Calculated properties

| formula | space group | system | theory | result | observed |
|---|---|---|---|---|---|
| Ba2AgLiTe2F2 | P-4m2 | +6.75% shear strain between [001] and [100] | evGW@r2SCAN | theoretical lowest direct bandgap 3.666 eV; optical transition energy (median) 6.627 eV | - |
| C14H14I6Sn | Cc | - | DFT-HSE06 | theoretical lowest direct bandgap 1.652 eV | - |
| HgCd3STe3 | R3m | - | DFT-HSE06 | theoretical lowest direct bandgap 0.614 eV | - |
| LiIn2S3I | Cm | on the lattice of LiIn2Se3I | DFT-HSE06 | theoretical lowest direct bandgap 2.303 eV | - |
| CoAsS (cobalt sulfarsenide) | Pmn21 | started as Pmn21 | HSEsol | theoretical lowest direct bandgap 1.714 eV | - |
| Ga2SeTe2 | Imm2 | - | DFT-HSE06 | theoretical lowest direct bandgap 1.965 eV | Ga2SeTe2 (defect zincblende with ordered vacancy planes, F-43m): band gap = 1.22 eV (optical transmission and reflectance) |
| Cu4Hg2SiGeS4Se4 | P1 | - | N12-SX | theoretical lowest direct bandgap 1.052 eV | - |
| Y2SeH4 | R-3m | on the lattice of La2SeH4 | MGGAC | theoretical lowest direct bandgap 2.312 eV | - |
| MgZn3S2Se2 | Pmm2 | - | r2SCAN+rVV10 | theoretical lowest direct bandgap 2.289 eV | - |
| Na2FeC5N6H4O3 | Pnnm | -2% biaxial strain in the (001) plane | DFT-HSE06 | theoretical lowest direct bandgap 4.023 eV; hole effective mass (harmonic mean over directions) 4.272 m_e | unstrained Na2FeC5N6H4O3 (Pnnm): optical gap = 2.45 eV (single crystal, along a, 100 K, polarized absorption) |
| In2Al5P3As4 | R3m | at 2 GPa | DFT-PBEsol | theoretical lowest direct bandgap 1.091 eV | - |
| In2HfBr2I4 | C2/m | +1.5% biaxial strain in the (100) plane | HSE12s | theoretical lowest direct bandgap 2.917 eV | - |
| BaSbH | P1 | +3% biaxial strain in the (010) plane | TASK | theoretical lowest direct bandgap 0.971 eV | - |
| SrSb4 | P21/c | - | HSE03 | theoretical lowest direct bandgap 0.868 eV | - |
| zircon-type lanthanum vanadate | - | - | MS0 | theoretical lowest direct bandgap 3.611 eV | - |
| PbSe | Cmcm | - | rev-vdW-DF2 | theoretical lowest direct bandgap 0.739 eV | PbSe (rocksalt, Fm-3m): smallest direct gap = 0.29 eV (300 K, direct) |